Computed values

## Pd6S in No. 166
SCAN results
calculated bandgap: 0.00 eV

## Pt2Ni3Pb4 in No. 156, on the lattice of Pt2Ni3Sn4
r2SCAN+rVV10 results
electronic density of states near the Fermi level (within about 0.2 eV): 0.448 states/eV per atom

## MnRu5Co6 in No. 65
PET-OMat-S (machine-learned potential) results
isotropic shear modulus μ (Hill approximation): 124.5 GPa
E_Hill: 300.2 GPa
ν_VRH: 0.206
longitudinal wave speed c_L in a polycrystal: 5.655 km/s
polycrystalline shear wave velocity: 3.442 km/s
elastic-constant Debye temperature T_D: 494.0 K

## Ti4NiAg in No. 123, -1% biaxial strain in the (110) plane
EAM (force field) results
mean atomic volume: 16.5 Å^3/atom

## CaB2O3F2 in No. 157, on the lattice of SrB2O3F2
SevenNet-0 (machine-learned potential) results
elastic stiffness constant C11: 170.9 GPa
elastic stiffness constant C12: 57.07 GPa
elastic stiffness constant C13: -8.96 GPa
elastic stiffness constant C33: 77.53 GPa
elastic stiffness constant C44: -38.21 GPa

## Sr2MnWO6 in No. 14
GGA-PBEsol results
remark: not the ground state
mean atomic volume: 12.6 Å^3/atom
experiment: volume 12.92 Å³/atom (diffraction)

## CdHgS2 in No. 33, +0.75% biaxial strain in the (001) plane
Stillinger-Weber (force field) results
energy relative to the unstrained structure: 1.097 meV/atom
mean in-plane stress σ_∥ (positive = tensile): 0.929 GPa

## In2SnN in No. 194
optPBE-vdW results
calculated bandgap: 0.00 eV

## V2Si in I4/mcm
PBEsol+DMFT results
largest paramagnetic-state d-shell local moment at long times: 0.273 μB
largest instantaneous d-shell magnetic moment: 1.909 μB
quasiparticle mass enhancement 1/Z: 1.332

## Pb2ZnSe2Te in No. 119
SevenNet-0 (machine-learned potential) results
min. optical phonon freq. at Γ (imag. as negative): 10.33 1/cm

## NbMo in No. 166
LDA results
electronic density of states near the Fermi level (within about 0.2 eV): 0.832 states/eV per atom
average v_F: 6.210 10⁵ m/s
total energy with respect to the Imm2 structure: 371.0 meV/atom

## ScGaGe in No. 63
SOGGA results
calculated bandgap: 0.00 eV

## BaLaAlO4 in No. 107
r²SCAN results
crystallographic density D_x: 6.426 g cm⁻³
average nearest-neighbor distance: 2.129 Å
lattice parameter a: 3.849 Å
c-axis length: 12.81 Å
Al-site bond length averaged over the 5 nearest neighbours: 1.939 Å

## Sc2Ga4AlInO12 in No. 5, +2% uniaxial strain along [100], other dimensions held
r²SCAN results
average nearest-neighbor distance: 1.891 Å
d_min(Ga–first shell): 1.830 Å
distance from gallium to the furthest atom in its first coordination sphere: 1.903 Å

## Ni2AgSn in Ama2, at 6 GPa
r²SCAN results
distance from tin to the furthest atom in its first coordination sphere: 2.826 Å
ΔV/V_0: -3.717 %

## chromium gallium carbide MAX phase
BLYP results
calculated bandgap: 0.00 eV
experiment: band gap 0 eV (Cr2AlC type, a metal, no gap)

## Sc3GaAl2N6 in No. 8
r²SCAN results
electron effective mass: 0.79 m0

## CaIn2I4 in C2/m
GGA-PBEsol results
crystallographic density D_x: 4.771 g cm⁻³
average nearest-neighbor distance: 3.135 Å
lattice parameter a: 14.87 Å
lattice constant b: 4.549 Å
c-axis length: 9.852 Å
conventional unit-cell parameter β: 125.7 °

## AuIn2SnBi in No. 156, +3% biaxial strain in the (0001) plane
BLYP results
electronic density of states near the Fermi level (within about 0.2 eV): 0.446 states/eV per atom
mean in-plane stress σ_∥ (positive = tensile): 0.573 GPa

## TaV2Ni6Hg3 in No. 65
HISS+SOC results
mean atomic volume: 13.7 Å^3/atom

## BeZn3Se2Te2 in Pmm2
SG4 results
min. optical phonon freq. at Γ (imag. as negative): 49.15 1/cm
lowest photon energy hν with α ≥ 10 μm⁻¹: 2.514 eV
reflectance at 589 nm: 28.47 %
refractive index at a wavelength of 589 nm: 3.278
extinction coefficient κ (λ = 589 nm): 0.165
refractive index at a wavelength of 193 nm: 1.626

## Zn3Hg5Se4Te4 in No. 8, P1 order with 58% unlike pairs
Stillinger-Weber (force field) results
mean atomic volume: 28.7 Å^3/atom

## Pt5AlGe in No. 123, on the lattice of Pt5InGe
r2SCAN+SOC results
electronic density of states near the Fermi level (within about 0.2 eV): 0.484 states/eV per atom

## CaYPTe in R3m, on the lattice of CaLaPTe
r²SCAN results
elastic stiffness constant C33: 77.43 GPa
elastic stiffness constant C44: 30.69 GPa
ν_VRH: 0.180
longitudinal wave speed c_L in a polycrystal: 4.540 km/s
polycrystalline shear wave velocity: 2.835 km/s
elastic-constant Debye temperature T_D: 298.8 K

## C19Cr2Fe3O19Sb2 in No. 2
rev-vdW-DF2 results
remark: doubtful
orientationally averaged effective hole mass (harmonic average): 4.032 m0

## La6UO12 in No. 148
HSE results
calculated min. direct gap: 3.748 eV

## La4NiPdN4 in No. 65
SCAN results
electronic density of states near the Fermi level (within about 0.2 eV): 0.132 states/eV per atom

## In2SbTe3 in No. 164
BEEF-vdW results
remark: doubtful: it includes the strain energy of another functional's geometry
formation energy: -0.20 eV atom⁻¹

## Zn3CdGa2N2O4 in No. 1
HSE results
calculated bandgap: 2.19 eV

## BiRuO3 in No. 221
GGA-PBEsol results
mean atomic volume: 12.1 Å^3/atom

## Co4CuSe8 in No. 216
r²SCAN results
mean atomic volume: 18.5 Å^3/atom

## YPd5Se in No. 123, +1.5% uniaxial strain along [001]
v2-sregTM results
reflectance at 589 nm: 52.92 %
refractive index at a wavelength of 589 nm: 3.085
extinction coefficient κ (λ = 589 nm): 3.086
refractive index at a wavelength of 193 nm: 1.415
extinction coefficient κ (λ = 193 nm): 1.750